We ran DD-r2SCANH with spin-orbit coupling on NiP2Rb2 (space group #63) and found that its calculated energy gap is 1.89 eV.
We ran PBE on Cr2PtRh (space group #123) and found that its calculated energy gap is 0.00 eV.
We ran r2SCAN+rVV10 on F4MoO2V (space group #87) and found that its magnetic moment is 0.00 μ_B/atom.
When GdYCo4B4 (space group P4/mmm) is calculated with r²SCAN, the volume per atom is 11.9 A^3/atom.
When Zr5OsC3 (space group P4/nmm) is calculated with r²SCAN, the formation enthalpy is -0.82 eV per atom.
We ran r2SCAN+U on AsFeNiO5 (space group #12) and found that its magnetic moment is 0.00 μ_B/atom.
We ran r²SCAN on Ba2RhSe6Ta (space group #164) and found that its volume per atom is 26.4 A^3/atom.
When AgIn2NaTe4 (space group #121) is calculated with r2SCAN+rVV10, the volume per atom is 35.3 A^3/atom.
When Ga6HfTa (space group #225) (no spin) is calculated with PBE, the shear modulus μ is 12 GPa and the E-modulus is 35 GPa.
When Rb2CoPdF6 (space group Fm-3m) is calculated with r2SCANh, the calculated minimum direct band gap is 3.42 eV and the D_calc is 5.05 g/cm³.
We ran r2SCAN+U+rVV10 on orthorhombic lutetium manganite and found that its formation enthalpy is -3.02 eV per atom.
When BiO6Ra2Y (space group #225) is calculated with r²SCAN, the O2 release energy is 4.49 eV per molecule and the first-stage gravimetric O2 release capacity is 1.9 %.
When BaBiHMn (space group #166) is calculated with r2SCAN+rVV10, the D_calc is 6.02 g/cm³, the decomposition energy ΔEd (compound minus competing phases) is 114 meV per atom and the cohesive energy Ec is 3.15 eV per atom.
When H2Si2CO3 (space group #5) is calculated with HSE06, the formation enthalpy is -1.74 eV per atom.
When O11Ti6 (space group #38) is calculated with r2SCAN+U, the volume per atom is 12.1 A^3/atom. As measured, O11Ti6 (P-1) has a volume of 10.52 Å³/atom (diffraction).
We ran r2SCAN+U on F6MnTl2 (space group #129) and found that its decomposition energy ΔEd (compound minus competing phases) is 70 meV per atom.
When β-silver orthovanadate is calculated with r²SCAN, the calculated minimum direct band gap is 1.12 eV.
When Cs2F6GdNa (space group #225) is calculated with PBE, the D_calc is 4.67 g/cm³, the decomposition energy ΔEd (compound minus competing phases) is -14 meV per atom and the cohesive energy Ec is 4.61 eV per atom.
When Ca2Ti3O8 (space group C2/m) is calculated with r²SCAN, the formation enthalpy is -3.42 eV per atom.
We ran r²SCAN on CrMoNa2S4 (space group #166) and found that its largest site-resolved magnetic moment is 2.76 μB, its magnetisation μ0M is 0.00 T and its min(E_non-FM) − EFM is -75 meV per magnetic atom.
When SrBiO2Br (space group I4mm) is calculated with r2SCAN+rVV10, the formation enthalpy is -2.14 eV per atom.
When Rb2TiI6 (space group Fm-3m) is calculated with r2SCAN+rVV10, the D_calc is 4.54 g/cm³, the decomposition energy ΔEd (compound minus competing phases) is -29 meV per atom and the cohesive energy Ec is 2.96 eV per atom.
When Rh3Th7 (space group #186) is calculated with r²SCAN, the volume per atom is 27.3 A^3/atom. As measured, it has a volume of 27.40 Å³/atom (diffraction).
We ran HSE06 on K2CrF4 (space group I4/mmm) and found that its decrease in HSE06 Eg on switching to the FM configuration is 0.97 eV and its HSE06 electronic gap with all magnetic moments aligned parallel is 2.82 eV.
When Ga4P5H3 (space group P1) is calculated with r²SCAN, the calculated minimum direct band gap is 2.29 eV.
When Y2ZrBe4S (space group R-3m) is calculated with HSE06, the calculated energy gap is 0.00 eV.
We ran r2SCAN+U on Cl6Cr2Fe (space group #58) and found that its calculated minimum direct band gap is 1.58 eV.
We ran r²SCAN on K2Pb2O3 (space group I213) and found that its calculated minimum direct band gap is 2.09 eV.
When LaPt2Si2 (space group #129) (no spin) is calculated with r²SCAN, the D_calc is 10.62 g/cm³, the cohesive energy Ec is 6.11 eV per atom and the electronic density of states at the Fermi level N(EF) is 0.49 per eV per atom.
We ran PBE on RhH (space group Fm-3m) and found that its shear modulus μ is 62 GPa and its E-modulus is 169 GPa.
We ran r²SCAN on Mn2SbTeTl (space group #107) and found that its max. AM spin splitting is 0.39 eV, its mean altermagnetic band splitting is 0.163 eV and its energy of the lowest non-altermagnetic order relative to the lowest altermagnetic order is 3.1 meV per magnetic atom.
We ran r²SCAN on AlCa2O6Sb (space group #14) and found that its volume per atom is 11.0 A^3/atom.